Computed values

We ran r2SCAN+rVV10 on orthorhombic B7 Ga1 N4 P4 in Pmm2, orthorhombic and found that its theoretical minimum direct band gap is 0.610 eV.
We ran DFT-LDA on rhombohedral Sb3 Sc1 Se4 Te2 in R3m, rhombohedral (+1% uniaxial strain along [0001]) and found that its theoretical minimum direct band gap is 0.228 eV.
When trirutile ZnTa2O6 is calculated with GGA-PBE, the theoretical minimum direct band gap is 2.875 eV. In the lab, ZnTa2O6 (Pbcn) shows a band gap of 4.36 eV.
When tetragonal Ba1 Co2 O6 Zr1 in P4/mmm, tetragonal is calculated with PBE+U, the theoretical minimum direct band gap is 0.876 eV.
When tetragonal Ge1 Hf1 O8 Si1 Zr1 in I-4, tetragonal (+1.6% biaxial strain in the (001) plane, other dimensions held) is calculated with HSE06@PBE, the theoretical minimum direct band gap is 6.013 eV.
When monoclinic Cd1 O4 Zn3 in Pm, monoclinic is calculated with PBE+D3(BJ), the theoretical minimum direct band gap is 0.363 eV. When Cd1 O4 Zn3 (alloy, P63mc) is measured, the band gap is 2.46 eV (film, near-band-edge luminescence).
When rhombohedral As1 Ga1 In1 P1 in R3m, rhombohedral is calculated with HSE06 hybrid DFT, the theoretical minimum direct band gap is 1.184 eV.
We ran HSE06+D3(BJ) on trigonal Al1 N2 Sc1 in P3m1, trigonal and found that its theoretical minimum direct band gap is 4.421 eV.
We ran PBE0@PBE on monoclinic Mg1 Se2 Zn1 in Cm, monoclinic and found that its theoretical minimum direct band gap is 3.552 eV.
We ran r2SCAN meta-GGA on SnGeTe2 in R-3m (+2% uniaxial strain along [11-20], other dimensions held) (remark: doubtful: the gap is so narrow that the bands may be crossed or inverted) and found that its theoretical minimum direct band gap is 0.206 eV.
We ran HSE06@PBE on rhombohedral In1 S1 in R3m, rhombohedral and found that its theoretical minimum direct band gap is 1.332 eV. When In1 S1 (orthorhombic, Pnnm) is measured, the smallest direct gap is 2.58 eV (single crystal, 10 K, optical absorption).
When a 2D sheet of Ge2 Sb1 Sc1 Se5 (+3% biaxial strain in its plane) is calculated with GGA-PBEsol, the theoretical minimum direct band gap is 0.645 eV.
We ran GFN1-xTB (tight binding) on monoclinic Ge1 N8 Si5 in Pm, monoclinic (-3.6% biaxial strain in the (001) plane, other dimensions held) and found that its theoretical minimum direct band gap is 4.707 eV.
When hexagonal Ag1 As1 Ba1 in P63/mmc, hexagonal (+3% biaxial strain in the (10-10) plane, other dimensions held) is calculated with HSEsol, the theoretical minimum direct band gap is 0.263 eV.
We ran GGA-PBE on cubic LaAlO3 in Pm-3m, cubic (-2.4% biaxial strain in the (111) plane) and found that its theoretical minimum direct band gap is 3.537 eV. Experiment gives unstrained LaAlO3 (R-3c) a band gap of 5.6 eV (single crystal, optical measurement).
When AlBN2 in P3m1 is calculated with GLLB-SC, the theoretical minimum direct band gap is 7.122 eV.